Sb<sub>2</sub>SeTe<sub>2</sub> in Pm, (010) surface plane, 10.5 Å thick by HSE06 → computed direct band gap 0.579 eV; vs measured: bulk Sb2SeTe2 (alloy, R-3m): band gap 0.24 eV (300 K, infrared transmission)
Sc2InGaAl4O12 in P1 by PBE (remark: doubtful: it includes the strain energy of another functional's geometry) → enthalpy of formation -2.77 eV per atom